SrIn2P2 (P6_3/mmc); r2SCAN+rVV10; crystallographic density Dx 4.83 g cm⁻³; energy relative to the most stable decomposition products -72 meV/atom; cohesive energy Ec 3.65 eV atom⁻¹
Ca3MoO6 (R-3); r²SCAN; total (electronic + ionic) dielectric constant 15.7
SrLa4Sn15 (P4/mmm), no spin; r²SCAN; ΔHf -0.52 eV atom⁻¹
K4ThO4 (C2/m); r2SCAN+rVV10; ΔHf -2.28 eV atom⁻¹
TaIrSi (Pnma); r²SCAN; r²SCAN adsorption energy of F -1.982 eV
Lu16Zr15SiO56 (Cm); r²SCAN; ΔHf -3.66 eV atom⁻¹
CaAgBi (P6_3/mmc); r²SCAN; crystallographic density Dx 7.23 g cm⁻³; energy relative to the most stable decomposition products 40 meV/atom; cohesive energy Ec 3.02 eV atom⁻¹; electronic density of states at the Fermi level N(EF) 0.03 per eV per atom
KAlTe2 (I4/mcm); HSE; calculated electronic band gap 2.51 eV
Mg2RhCu3 (R-3m), pH: 7; a Pourbaix diagram (r2SCAN, with tabulated energies of ions and oxides); thermodynamic driving force for aqueous decomposition at pH 7 and a potential of −0.5 V 0.930 eV atom⁻¹; dissolved plus gaseous atom fraction on an O- and H-free basis (pH = 7, E = −0.5 V) 33 %; volume ratio of oxygen-containing solid products to the parent phase at pH 7 and −0.5 V 0.00
Sc2ZrCo (Pnma); r²SCAN; ΔHf -0.13 eV atom⁻¹
Bi2Au4O5(101) surface (Pnna); r²SCAN; valence band maximum below the vacuum level 4.68 eV
Ba5In5O12 (P-1); r²SCAN (remark: with most of the surface rearranged); elongation of the Wulff shape 1.19; Wulff shape flatness 1.361; relative area of the most exposed facet family in the Wulff construction 32 %; surface energy weighted by Wulff facet area fractions 0.51 J m-2; ΔEf (5 nm particle) -2.149 eV atom⁻¹; Wadell sphericity of the Wulff polyhedron 0.87